LuMo5 (No. 123), -0.5% uniaxial strain along [100] / HSE (remark: without LO-TO splitting) / top zone-centre optical mode 279 cm⁻¹
AuCsMgTe2 (No. 67) / r²SCAN / calculated band gap Eg 2.49 eV
Sn2GeSiO8 (C2/m) / GGA-PBEsol / lowest zone-centre optic mode frequency (negative when imaginary) 121.0 cm⁻¹ / average electronic part of the relative permittivity 4.408 / zero-frequency electronic refractive index (directional average) 2.099
SeSr (No. 194) / AM05 / calculated Eg (direct) 2.466 eV; vs observed: SeSr (phase not stated): smallest direct gap = 4.47 eV (2 K, at X)
GeSi4 (No. 166) / r²SCAN (remark: without LO-TO splitting) / top zone-centre optical mode 507 cm⁻¹
AlLa3Sn2Y3Zn3 (No. 44) / MACE-MPA-0 (machine-learned potential) (remark: without LO-TO splitting) / top zone-centre optical mode 203 cm⁻¹
AgI4LiNa2 (No. 121) / MS-B86bl (remark: doubtful: it includes the strain energy of another functional's geometry) / energy of mixing ΔE_mix (reference states: LiAg3I4 and LiNa3I4, both in space group I-42m) 7.162 meV atom⁻¹
AlBGa2Sb4 (No. 111) / r²SCAN / V/N 26.1 Å³ per atom
MgCdGe2As4 (I-4), +1% uniaxial strain along [100] / r²SCAN / strain energy 0.457 meV atom⁻¹ / applied uniaxial stress (σ > 0 for tension) 0.593 GPa
AgBrFr2I5Lu (No. 107) / HSE / calculated band gap Eg 3.25 eV
O4Pb2V (No. 139) / TPSS (remark: doubtful: it includes the strain energy of another functional's geometry) / ΔHf -1.68 eV/atom
AgAlLi2 (No. 216) / BLYP / V/N 16.4 Å³ per atom; vs observed: volume = 16.00 Å³/atom (diffraction)
Ni2Si2Sr (No. 139), -2.4% biaxial strain in the (001) plane / HSE (remark: without LO-TO splitting) / top zone-centre optical mode 365 cm⁻¹
CdLaMg4 (No. 123) / HSE / ΔHf -0.10 eV/atom
GaPt2SrTi (No. 119), -0.5% biaxial strain in the (001) plane / PET-OMAD-S (machine-learned potential) / lowest zone-centre optic mode frequency (negative when imaginary) 93.91 cm⁻¹
CdI6InRb (No. 149) / r²SCAN / hole eff. mass (directional harmonic avg.) 1.226 m_e
1T-NbSe2 (P-3m1) / GFN1-xTB (tight binding) / lowest zone-centre optic mode frequency (negative when imaginary) 102.8 cm⁻¹
Hg2MgN4W (No. 121) / GGA-PBEsol (remark: doubtful: the gap is so narrow that the bands may be inverted) / electron effective mass 0.36 m_e
BiLiO6Ti2 (No. 99) / GGA-PBEsol (remark: doubtful: the cell is unstable against strain in DFT) / elastic stiffness constant C11 234.9 GPa / elastic stiffness constant C12 40.16 GPa / elastic stiffness constant C13 65.38 GPa / elastic stiffness constant C33 55.79 GPa / elastic stiffness constant C44 -13.79 GPa
HfNbCAl (P63mc) / MACE-MPA-0 (machine-learned potential) / lowest zone-centre optic mode frequency (negative when imaginary) 58.52 cm⁻¹
dhcp Au / r²SCAN / lowest zone-centre optic mode frequency (negative when imaginary) 28.73 cm⁻¹
AgIn2PS2 (No. 119) / r²SCAN / hole eff. mass (directional harmonic avg.) 0.258 m_e
BaGe2LaRu2 (No. 99) / HSE12s / V/N 25.1 Å³ per atom
LuO6Y3 (No. 156) / GGA-PBEsol / lowest zone-centre optic mode frequency (negative when imaginary) 73.41 cm⁻¹ / average electronic part of the relative permittivity 4.532 / orientation-averaged phonon thermal conductivity at room temperature 3.486 W m-1 K-1 / basal-plane (⊥ c) lattice thermal conductivity at room temperature 3.842 W m-1 K-1 / κL,c(300 K) 2.775 W m-1 K-1 / average lattice thermal conductivity of the isotopically pure crystal at room temperature 3.488 W m-1 K-1
Cd5ZnTe4Se2 (Cm) / Stillinger-Weber (force field) / Hill shear modulus 23.31 GPa / Hill Young's modulus EH 60.24 GPa / highest Gamma-point phonon wavenumber of the calculated cell 287.4 cm⁻¹ / νH 0.292 / longitudinal wave speed cL in a polycrystal 3.693 km/s / aggregate shear-wave velocity VS 2.001 km/s
CdLi2Se4Si (No. 82), -0.8% uniaxial strain along [100] / HSE / calculated Eg (direct) 3.483 eV / strain energy 0.149 meV atom⁻¹ / applied uniaxial stress (σ > 0 for tension) -0.243 GPa
Ca2MgNSb (No. 123) / PET-OMAD-S (machine-learned potential) / bulk modulus 67 GPa
Ge5Pb3 (No. 38), +1.5% biaxial strain in the (010) plane / r²SCAN (remark: without LO-TO splitting) / top zone-centre optical mode 231 cm⁻¹
CaF5Zn (No. 15), on the lattice of SrZnF5 / r²SCAN / lowest zone-centre optic mode frequency (negative when imaginary) 77.85 cm⁻¹
T′-phase CuLa2O4, +2% biaxial strain in the (001) plane / DFT-LDA / mean density of states in a window of roughly ±0.2 eV centred on EF 0.273 states/eV per atom
Ga4MgSr (No. 187) / PET-OMAD-S (machine-learned potential) / bulk modulus 48 GPa
TaMoB2 (Amm2) / OFR2 / mean density of states in a window of roughly ±0.2 eV centred on EF 0.378 states/eV per atom / mean Fermi speed 5.638 10⁵ m/s